compound & symmetry & system & theory & theoretical VBM–CBM gap [eV] & experiment \\
\hline
KF & Fm-3m & - & r2SCAN0 & 9.49 & band gap = 10.7 eV (rocksalt) \\
delta-molybdenum mononitride & P6₃mc & - & LAK & 0.00 & band gap = 0 eV (a metal, no gap) \\
bismuth telluride iodide & P3m1 & geometry optimized at the r²SCAN+rVV10 level & r2SCAN0 & 2.43 & band gap = 0.36 eV (trigonal polar layered, optical spectroscopy) \\
paraelectric antimony sulfide iodide & Pnma & - & HSEsol & 2.21 & band gap = 1.9 eV (powder, room-temperature diffuse reflectance) \\
spinel CdFe2O4 & Fd-3m & on the r2SCAN+U structure & G₀W₀@r2SCAN+U with spin-orbit coupling & 3.61 & band gap = 2.3 eV (n-type) \\
Os₂RbO₆ β-pyrochlore & - & - & hybrid DFT (HSE06) & 0.00 & band gap = 0 eV (a metal, no gap) \\
Na3AlF6 & P21/c & - & optB88-vdW & 7.00 & - \\
potassium trihydrogen selenite & Pbcn & geometry optimized at the r²SCAN+rVV10 level & PBEsol-1/2 & 5.74 & optical gap = 4.9 eV (single crystal, 298 K, approximate value, optical absorption edge) \\